{"formula": "BaCaW2O8", "sg": "I-4m2", "xc": "DSH", "calculated band gap [eV]": 8.3}
{"formula": "ordered Mg0.25Zn0.75S", "sg": "P-4m2", "xc": "HSE06", "calculated band gap [eV]": 3.6, "measured": "Mg0.25Zn0.75S (alloy, P63mc): band gap 3.95 eV (film, 300 K, optical transmission)"}
{"formula": "orthorhombic LaInO3", "xc": "HSE06", "calculated band gap [eV]": 4.3}
{"formula": "KAuTe2", "sg": "P4/mbm", "xc": "TASK", "calculated band gap [eV]": 1.2}
{"formula": "ordered Ge0.625Si0.375", "sg": "R3m", "xc": "HSE06", "calculated band gap [eV]": 1.1}
{"formula": "Sr4SnP", "sg": "P4/mmm", "xc": "HSE12+SOC", "calculated band gap [eV]": 0.0}
{"formula": "PdPtS2", "sg": "I4_122", "xc": "HSE06", "calculated band gap [eV]": 1.2}
{"formula": "rock-salt SrS", "sg": "Fm-3m", "case": "-0.8% uniaxial strain along [111]", "xc": "mBEEF", "calculated band gap [eV]": 3.3, "measured": "unstrained SrS (rock salt, Fm-3m): band gap 4.3 eV (indirect)"}
{"formula": "TaW2Mo", "sg": "Immm", "case": "under an applied pressure of 16 GPa", "xc": "TM", "calculated band gap [eV]": 0.0}
{"formula": "SrMg2AsSb", "sg": "P3m1", "case": "constrained to the CaMg2AsSb lattice", "xc": "GW (G0W0@HSE06)", "calculated band gap [eV]": 1.9}
{"formula": "Sn2O3", "sg": "R-3", "xc": "LDA", "calculated band gap [eV]": 2.4}
{"formula": "ordered TaGe0.5Si1.5", "sg": "Cm", "case": "constrained to the W2GeSi3 lattice", "xc": "GGA-PBEsol", "calculated band gap [eV]": 0.0, "measured": "unstrained TaGe0.5Si1.5 (alloy): band gap 0 eV (metallic, no gap)"}
{"formula": "CdY3C", "sg": "Pm-3m", "case": "constrained to the MgY3C lattice", "xc": "r²SCAN+SOC", "calculated band gap [eV]": 0.0}
{"formula": "Rb2PbO3", "sg": "Cmc2_1", "xc": "TPSSh", "calculated band gap [eV]": 2.4}
{"formula": "Nb3CoIr2Al6", "sg": "Cmmm", "xc": "HISS", "calculated band gap [eV]": 0.0}
{"formula": "Mg2PbZnSe4", "sg": "I-42m", "xc": "HSE06", "calculated band gap [eV]": 2.0}